DFT results

LaNi2H4 in Cmmm
functional: r2SCAN meta-GGA
formation enthalpy: -0.36 eV/atom

NaAgPdCl6 in P312
functional: r2SCAN meta-GGA
theoretical energy band gap: 0.48 eV

Mg3Pt3SnSb2 in Imm2
functional: r2SCAN meta-GGA
net magnetization: 0.00 Bohr magnetons per atom

Cs6OSe2 in Fm-3m
functional: r2SCAN+rVV10
density: 4.84 g/cc
energy relative to the most stable decomposition products: -22 meV atom⁻¹
cohesion energy: 2.73 eV/atom

chalcopyrite CuInS2
functional: a calculation of effective masses (r2SCAN on HSE06's structure, without spin-orbit coupling)
average effective mass of holes: 1.04 m0
electron DOS mass: 0.10 m0
smallest principal value of the conduction-band effective mass tensor: 0.11 m0
effective electron mass mn* in the direction of largest mass: 0.11 m0
splitting between the lowest and next conduction bands at the conduction band minimum: 1.95 eV
density of states effective mass of holes mdh: 1.71 m0
experimental value: hole mass 1.3 m_e (roquesite, Hall effect), electron mass 0.16 m_e

Li2CuBr2Cl in P3m1
functional: r2SCAN+rVV10
density: 3.40 g/cc
cohesion energy: 3.31 eV/atom

Hg2Mo2O7 in P-1
functional: an independent-particle absorption spectrum (r2SCAN, shifted to HSE06's gap)
birefringence (λ = 589 nm): 0.417
index of refraction at 589 nm: 2.26
theoretical absorption onset relative to the band gap: 0.31 eV

monoclinic ZrO2
functional: HSE06 hybrid DFT
theoretical lowest direct bandgap: 5.22 eV
experimental value: smallest direct gap 5.3 eV (monoclinic, electron energy loss spectroscopy)